Simulation summary

| Formula | Symmetry | Case | Functional | Result | measured |
|---|---|---|---|---|---|
| tetragonal FeCaO₂ | No. 123 | - | PBEsol | longitudinal sound velocity v_l (polycrystalline) 7.164 km/s; polycrystalline transverse sound velocity 4.244 km/s; Debye temperature from elastic wave velocities 623.2 K | - |
| BaCaTi2O6 | I-42m | +1.2% biaxial strain in the (100) plane | WC | computed lowest direct band-gap energy E_dir 1.972 eV | - |
| α-SnO | P4/nmm | - | rVV10 | formation enthalpy -1.44 eV/atom | formation enthalpy -286 kJ/mol, or -1.48 eV/atom (tetragonal) |
| orthorhombic Ti₄CN₃ | No. 47 | ε_biax = -3% in the (010) plane, all other strains zero | LDA | density of electronic states g(E) within roughly 0.2 eV on either side of the Fermi level 0.352 states/eV per atom; strain energy 44.96 meV atom⁻¹; mean in-plane normal stress in the tension-positive convention -27.84 GPa | - |
| tetragonal Nb₂O₅ | No. 139 | P = 2 GPa | CHGNet 0.3.0 (machine-learned potential) | cell volume per atom 19.3 Å³ per atom | Nb2O5 (C2/c) at ambient pressure: volume 11.91 Å³/atom (diffraction) |
| orthorhombic CuMgPI | No. 25 | - | PBE | density of electronic states g(E) within roughly 0.2 eV on either side of the Fermi level 0.494 states/eV per atom; mean magnitude of the group velocity on the Fermi surface 3.217 10⁵ m/s | - |
| NaLaO2 | R-3m | - | MS2 | hole effective mass m_h* harmonically averaged over directions 1.187 m0 | - |
| rhombohedral TiVCN | No. 160 | uniaxial strain ∥ [0001]: +1.2% | r2SCAN | average Poisson strain -0.247 % | - |